Computed values

## ZrTe (P-6m2), +1.5% uniaxial strain along [11-20]
N12-SX results
volume: 23.7 Å3/atom
observed: unstrained ZrTe (P-6m2): volume = 23.68 Å³/atom (diffraction)

## Ni3O8 (R-3)
PBEsol+DMFT results
remark: not the ground state
long-time d-shell moment in the paramagnet (maximum over sites): 1.281 μ_B
maximum instantaneous local moment of a d shell: 1.621 μ_B
m*/m_band: 5.791

## TiTaIr2 (Pm)
r²SCAN results
volume: 15.7 Å3/atom

## WC-type niobium nitride (P-6m2), at 5 GPa
LDA results
volume: 10.2 Å3/atom
observed: NbN (P-6m2) at ambient pressure: volume = 10.44 Å³/atom (diffraction)